Simulation summary

| Formula | Space group | System | Functional | Remark | Result | observed |
|---|---|---|---|---|---|---|
| (010)-oriented CaF2 surface | Pmc21 | 16.7 Å thick | PBE | - | surface energy σ 0.64 J/m2 | CaF2 (phase not stated): surface energy = 0.45 J/m² (78 K) |
| In | - | (001) film, thickness of about 11 Å, with substitution of the outermost In by Al | LDA | doubtful: the k-mesh, or the interpolation on it, may be too coarse | mean density of states in a window of roughly ±0.2 eV centred on E_F 0.459 states/eV per atom | - |
| (100)-oriented BaCuTeF surface | P4/nmm | 6.5 Å thick | SevenNet-l3i5 (machine-learned potential) | - | surface energy σ 0.30 J/m2 | - |
| SiS2 | - | Se substituting for S in a sheet, 1 in 24 | HSE06@PBE | - | VBM depth below vacuum 6.07 eV | - |
| Fe8Co4NiPd3 | Pmm2 | - | PBEsol | - | mean atomic volume 11.7 Å³/atom | - |
| In3GaSe3S | Pm | sheet, 1-layer | r²SCAN+D3(BJ) | doubtful | conduction band minimum below the vacuum level 4.23 eV | - |
| CaCu5-type LaNi5 | P6/mmm | - | r2SCAN | - | mean density of states in a window of roughly ±0.4 eV centred on E_F 0.823 states/eV per atom; spin polarization near the Fermi level -51.04 %; largest local spin magnetic moment μ_spin 0.436 Bohr magnetons | - |
| CdSnP2 chalcopyrite | - | - | HSE06 | - | calculated band gap E_g 1.02 eV | band gap = 1.17 eV (chalcopyrite) |
| (110)-oriented HfTaB2 surface | P4/mmm | 9.3 Å thick | LDA | - | work function 5.04 eV | - |
| Sn3Ge6SeS5Te3 | P31m | - | HSE06 | doubtful: it includes the strain energy of another functional's geometry | ΔE_mix vs. P3m1 SnGe2Se2Te and P3m1 SnGe2S2Te -1.516 meV/atom | - |
| Hf4AlN3 | P63/mmc | - | r2SCAN | - | mean density of states in a window of roughly ±0.4 eV centred on E_F 0.228 states/eV per atom | - |
| BaZnF4 | Cmc21 | (110) surface, 4.0 Å film | PBE0@PBE | - | calculated smallest direct gap 8.136 eV | - |
| MgCdAl4O8 | F-43m | - | PBEsol | - | mass per unit volume 4.390 g cm⁻³; average distance from each atom to its closest neighbor 1.944 angstrom; a-axis length 8.261 angstrom; average distance between Al and its 6 nearest neighbours 1.935 angstrom | - |
| Ba2CaWO6 | I4/m | K-for-Ba substitution (K_Ba), 1 in every 6 substituted | PW91 | - | net magnetic moment of the simulation cell (spin only) 0.968 Bohr magnetons; largest local spin magnetic moment μ_spin 0.096 Bohr magnetons | - |
| KLiTaNbO6 | C2 | - | PBEsol | - | average distance between Ta and its 6 nearest neighbours 1.998 angstrom; average distance between Nb and its 6 nearest neighbours 1.983 angstrom | - |
| (001)-oriented KF surface | Fm-3m | 10.6 Å thick | LDA | - | conduction band minimum below the vacuum level 0.96 eV | - |
| Cs6Cl5Br | Cmmm | neutral Cl monovacancy (V_Cl) (site 1 of 3), cell size N_atoms = 24 | PBE+D3(BJ) | - | net magnetic moment of the simulation cell (spin only) 1.005 Bohr magnetons; largest local spin magnetic moment μ_spin 0.012 Bohr magnetons | - |
| ScAlO3 | R3c | neutral Al monovacancy (V_Al), 40-atom simulation cell, with respect to the elemental phases | PBEsol | - | E_f 12.38 eV | - |
| LiY3S3Se2 | P-62m | - | MACE-MPA-0 (machine-learned potential) | - | mean atomic volume 35.8 Å³/atom | - |
| TaSi3C4 | P3m1 | N-for-C substitution (N_C) (site 2 of 8), dopant: N, 12.5% | r2SCAN | - | a-axis length 3.116 angstrom; c-axis length 21.21 angstrom; average distance from the impurity site to the 4 nearest atoms 2.042 angstrom; relative variation of the volume per atom -1.126 % | - |
| (111)-oriented Ni3In surface | Pm-3m | 6.5 Å thick | PBE | - | magnetization M 0.25 μB/atom | - |
| tellurobismuthite (Bi2Te3) | - | sheet, 1-layer | LDA | - | electron effective mass 0.09 m0 | - |
| AlBN2 | P3m1 | - | PBEsol | - | a-axis length 2.851 angstrom; c-axis length 4.665 angstrom | - |
| 3R-WS2 | - | sheet, layer count 4 | HSE06@PBE | doubtful | VBM depth below vacuum 5.09 eV | WS2 (R3m): ionisation energy = 5.74 eV (film, 1 layer) |
| WMoO4 | P-6m2 | Bi-for-W substitution (Bi_W), 1 in every 4 substituted | PBEsol | doubtful | net magnetic moment of the simulation cell (spin only) 0.312 Bohr magnetons; largest local spin magnetic moment μ_spin 0.026 Bohr magnetons | - |
| ZnCdHg2S3Se | Pmm2 | - | r2SCAN | - | G_VRH 17.97 GPa; E_Hill 49.02 GPa; highest Γ-point phonon frequency of the simulation cell 301.9 1/cm; ΔE_mix vs. Pmm2 Cd2Hg2S3Se and Pmm2 Zn2Hg2S3Se 3.210 meV/atom; Poisson's ratio ν_H in the Hill approximation 0.364; polycrystalline longitudinal sound velocity 3.658 km/s | - |
| MoO3-II | P21/m | sheet, 2 layers | rev-vdW-DF2 | - | reciprocal of the direction-averaged inverse hole effective mass 1.196 m0 | - |
| antiperovskite MgCNi3 | - | neutral Mg monovacancy (V_Mg), cell size N_atoms = 35 | PBE | - | largest local spin magnetic moment μ_spin 0.090 Bohr magnetons | - |
| β-BiI | C2/m | Sn-for-Bi substitution (Sn_Bi) (5-fold site), 1 in every 12 substituted | PBE+D3 | doubtful | net magnetic moment of the simulation cell (spin only) 0.500 Bohr magnetons; largest local spin magnetic moment μ_spin 0.217 Bohr magnetons | - |
| MgAlInTiN4 | P3m1 | neutral Mg monovacancy (V_Mg), 32-atom simulation cell, with respect to the elemental phases | PET-OMat-S+D3(BJ) (machine-learned potential) | - | E_f 5.28 eV | - |
| HfTaSe3Te | Pm | neutral Te antisite on the Se site (Te_Se) (site 4 of 6), cell size N_atoms = 24 | PBE+D3(BJ) | - | mean density of states in a window of roughly ±0.4 eV centred on E_F 0.417 states/eV per atom | - |
| Al2InGaSb4 | P-42m | - | PBEsol | - | K_0 50 GPa | - |